{"compound": "CuZrS2", "space_group": "P3m1", "method": "r2SCAN", "calculated band gap [eV]": 0.00}
{"compound": "HgCdZn2Te4", "space_group": "I-42m", "method": "HSE06", "calculated band gap [eV]": 1.40}
{"compound": "Si3As4", "space_group": "P-43m, cubic", "method": "HSE06", "calculated band gap [eV]": 0.93}
{"compound": "n = 2 Ruddlesden–Popper Sr3Ti2O7", "method": "r2SCANh", "calculated band gap [eV]": 3.21, "expt.": "band gap 3.44 eV (powder, 295 K, diffuse reflectance)"}